Computed values

[PET-MAD-S 1.6 (machine-learned potential)] Sr2TiSnO6 in I4/m, -0.5% (001) biaxial strain: volume = 13 Å³ per atom
[DFT (PBEsol)] B2 NiGa in Pm-3m: density of states within about 0.2 eV of the Fermi level = 0.429 states/eV per atom, mean Fermi velocity = 6.987 10⁵ m/s
[DFT (PBEsol)] cubic double perovskite BYNO, -3% axial strain in the [111] direction: mean electron effective mass = 0.62 electron masses
[DFT-LDA] SnTe, sheet: mean in-plane Young's modulus of the sheet = 53.73 N/m
[PW91] Ta2O5 in Pmmn: theoretical smallest direct gap = 2.743 eV [experimental value: Ta2O5 (Amm2): band gap = 4.0 eV (powder, diffuse reflectance)]
[rigid-ion Morse (force field)] LiNbO3-type magnesium metasilicate, +2.4% (0001) biaxial strain: volume = 9 Å³ per atom [experimental value: unstrained MgSiO3 (Pbca): volume = 10.39 Å³/atom (diffraction)]
[DFT (PBE)] molybdenum (Mo) in Im-3m: volume = 16 Å³ per atom [experimental value: volume = 15.57 Å³/atom (diffraction)]
[PET-MAD-S 1.6 (machine-learned potential)] diamond-cubic germanium in Fd-3m: shear modulus (Hill average) = 35.91 GPa, Young's modulus (Hill average) = 89.78 GPa, energy relative to the lonsdaleite structure = -16.62 meV/atom, Poisson's ratio (Hill average) = 0.250, Vickers hardness (empirical estimate) = 5.423 GPa, longitudinal speed of sound in a polycrystal = 4.533 km/s [experimental value: shear modulus = 53 GPa, Young's modulus = 130 GPa, Poisson's ratio = 0.26 (296 K), microindentation hardness = 7.8 GPa, longitudinal speed of sound = 5.295 km/s (cubic, 0 K)]
[DFT (PBE)] cubic calcium ruthenium trioxide (remark: not the ground state): density = 5.207 g/cm³, mean distance to the nearest neighbour = 2.123 Å, lattice constant a = 3.922 Å, mean distance from the Ca site to its 12 nearest neighbours = 2.773 Å
[vdW-DF-cx] SnGeSi5C5 in Cm, +1% biaxial strain in the (001) plane: density of states within about 0.4 eV of the Fermi level = 0.153 states/eV per atom
[MACE-MPA-0+D3(BJ) (machine-learned potential)] In4TeSe2S in P3m1 (remark: without LO-TO splitting): highest zone-center phonon frequency = 251 cm⁻¹
[DFT (r2SCAN)] V3Sb2 in R-3m, -2% (0001) biaxial strain: density of states within about 0.2 eV of the Fermi level = 0.734 states/eV per atom, energy relative to the unstrained cell = 14.33 meV/atom, mean in-plane stress, positive in tension = -6.781 GPa
[vdW-DF] ZrSnS3Se in P3m1, +0.75% uniaxial strain along [1-100]: theoretical band gap = 0.5 eV
[DFT (PBE)] SrTiO3 in Pm-3m, on the lattice of SrHfO3: shear modulus (Hill average) = 65.98 GPa, Young's modulus (Hill average) = 154.3 GPa, elastic constant C11 = 138.9 GPa, elastic constant C12 = 47.16 GPa, elastic constant C44 = 84.15 GPa [experimental value: unstrained SrTiO3 (Pm-3m): shear modulus = 115 GPa, Young's modulus = 285 GPa; unstrained SrTiO3 (cubic perovskite, Pm-3m): C11 = 315 GPa (single crystal, 300 K, resonant ultrasound spectroscopy); unstrained SrTiO3 (cubic, Pm-3m): C12 = 102.5 GPa (single crystal), C44 = 121.5 GPa (single crystal, 298 K, adiabatic)]
[DFT (PBE)] lithium bismuthate (LiBiO3) in R-3c: volume = 13 Å³ per atom
[DFT (PBEsol)] Pt2Cu in I4/mcm: formation energy = 0.1 eV per atom